DFT results

Pt5AlSn [P4/mmm], neutral Al vacancy, 28-atom cell by HSE06 => density of states within about 0.4 eV of the Fermi level 0.492 states/eV per atom
orthorhombic Mg2CdSc3Ta3 [Fmm2, no. 42] by r2SCAN (remark: doubtful: the average over energy may be far from the value at the Fermi level itself, and can even change the other way) => density of states within about 0.4 eV of the Fermi level 0.597 states/eV per atom
tetragonal FeMnAl2 [P4/mmm, no. 123], Ni_Fe, 1 in 8 by r2SCAN (remark: doubtful) => density of states within about 0.4 eV of the Fermi level 0.513 states/eV per atom, spin polarisation near the Fermi level -37.27 %, net spin moment of the cell 23.53 μB, largest spin moment on one atom 3.229 μB
rhombohedral Ca3Mg8La [R3m, no. 160], Mn_Mg (site 1 of 4), 1 in 32 by PBEsol => density of states within about 0.4 eV of the Fermi level 0.779 states/eV per atom, spin polarisation near the Fermi level -4.54 %, net spin moment of the cell 3.941 μB, largest spin moment on one atom 3.993 μB
hexagonal SrRh6As4 [P-6m2, no. 187] by mBEEF => density of states within about 0.4 eV of the Fermi level 0.456 states/eV per atom
ZrNi2Sb [P63/mmc], Al substituting for Ni, 1 in 16 by SOGGA => density of states within about 0.4 eV of the Fermi level 0.508 states/eV per atom
tetragonal NiZnAs [P4/nmm, no. 129], Zn_Ni^0, 24-atom cell by OFR2 => density of states within about 0.4 eV of the Fermi level 0.373 states/eV per atom
hexagonal LaNiBi [P63/mmc, no. 194], Sb_Bi, 1 in 12 by rVV10 => density of states within about 0.4 eV of the Fermi level 0.582 states/eV per atom
Sn2Si3Ge2C [Pm] by HSE06 => density of states within about 0.4 eV of the Fermi level 0.061 states/eV per atom
Cu2ZnGeS2Te2 [Fmm2], neutral Zn-on-Ge antisite, 32-atom cell by HSE06 => density of states within about 0.4 eV of the Fermi level 0.202 states/eV per atom
tetragonal VWCr2 [P4/mmm, no. 123], Ta_W, 1 in 8 by r2SCAN => density of states within about 0.4 eV of the Fermi level 0.632 states/eV per atom
Cu2Al3 [P-3m1], Li substituting for Cu, 1 in 12 by r2SCAN => density of states within about 0.4 eV of the Fermi level 0.245 states/eV per atom
monoclinic WRh3 [C2/m, no. 12], V_Rh^0 (site 2 of 3), 32-atom cell by PBEsol => density of states within about 0.4 eV of the Fermi level 0.746 states/eV per atom
ZrTi2Co2Si3 [Cmcm] by r2SCAN => density of states within about 0.4 eV of the Fermi level 0.727 states/eV per atom, energy of mixing from Zr3Co2Si3 and Ti3Co2Si3 in the Cmcm structure 11.48 meV/atom
tetragonal ZrTiCu [P4/nmm, no. 129], Hf_Ti, 1 in 8 by HSE06 => density of states within about 0.4 eV of the Fermi level 0.507 states/eV per atom
trigonal ScPdP [P31m, no. 157], Au_Pd, 1 in 9 by HSE06 (remark: doubtful: the average over energy may be far from the value at the Fermi level itself, and can even change the other way) => density of states within about 0.4 eV of the Fermi level 0.144 states/eV per atom
hexagonal Hf10In3Sb3 [P-62m, no. 189] by r2SCAN => density of states within about 0.4 eV of the Fermi level 0.574 states/eV per atom
La6CO5 [C2/m], neutral O vacancy (site 1 of 3), 36-atom cell by r2SCAN => density of states within about 0.4 eV of the Fermi level 0.421 states/eV per atom
tetragonal Ba2PdAu3Ga4 [P-4m2, no. 115], V_Ba^0, 30-atom cell by r2SCAN+SOC => density of states within about 0.4 eV of the Fermi level 0.485 states/eV per atom
CuIrCl6 [C2/m], neutral Ir vacancy, 32-atom cell by BEEF-vdW => density of states within about 0.4 eV of the Fermi level 0.791 states/eV per atom, spin polarisation near the Fermi level -33.49 %, net spin moment of the cell 6.44 μB, largest spin moment on one atom 0.627 μB
TaCr2 [Fd-3m], Mo substituting for Ta, 12.5% Mo by OFR2 => density of states within about 0.4 eV of the Fermi level 1.075 states/eV per atom
HfFe5 [F-43m] by rVV10 => density of states within about 0.4 eV of the Fermi level 0.921 states/eV per atom, spin polarisation near the Fermi level -25.18 %, largest spin moment on one atom 2.821 μB
tetragonal USbTe [P4/nmm, no. 129] by r2SCAN => density of states within about 0.4 eV of the Fermi level 0.890 states/eV per atom, spin polarisation near the Fermi level 76.60 %, largest spin moment on one atom 2.569 μB [lab value: ordered moment 1.93 μB (tetragonal P4/nmm, single crystal, for U, magnetization)]
HfNi2Si2 [P4/nmm], Ti substituting for Hf, 1 in 8 by HSE06 => density of states within about 0.4 eV of the Fermi level 0.342 states/eV per atom
tetragonal VNi [P4/nmm, no. 129], v_V^0, 32-atom cell by r2SCAN+rVV10 => density of states within about 0.4 eV of the Fermi level 0.883 states/eV per atom
La3TiAlS7 [P63], Sn substituting for Al, 1 in 4 by PBEsol => density of states within about 0.4 eV of the Fermi level 0.329 states/eV per atom, spin polarisation near the Fermi level 42.56 %, net spin moment of the cell 7.371 μB, largest spin moment on one atom 1.005 μB
Au3Zn13 [Amm2], neutral N interstitial, 32-atom cell by PBEsol => density of states within about 0.4 eV of the Fermi level 0.265 states/eV per atom
RbO8 [P4/mmm], neutral Li interstitial, 36-atom cell by HSEsol => density of states within about 0.4 eV of the Fermi level 0.325 states/eV per atom
hexagonal Ti2Nb3Ge3 [P63/mcm, no. 193], Mo_Ti, 1 in 8 by rMS-RPBEl (remark: doubtful: the cells may differ in a second way, such as a distortion that only some of them made, so their differences needn't come from the stated change) => density of states within about 0.4 eV of the Fermi level 0.815 states/eV per atom
rhombohedral Ta5Mo2 [R-3m, no. 166], Zr_Ta (next to 4 Mo and 10 Ta), 20% Zr by AM05 => density of states within about 0.4 eV of the Fermi level 1.022 states/eV per atom
hexagonal Fe3GaSi2 [P6/mmm, no. 191] by r2SCAN => density of states within about 0.4 eV of the Fermi level 0.447 states/eV per atom, spin polarisation near the Fermi level -33.37 %, largest spin moment on one atom 1.714 μB
orthorhombic InGa3AsBiSb2 [Fmm2, no. 42] by PBEsol => density of states within about 0.4 eV of the Fermi level 0.087 states/eV per atom, energy of mixing from InGa3AsSb3 and InGa3AsBi3 in the Pmm2 structure 3.148 meV/atom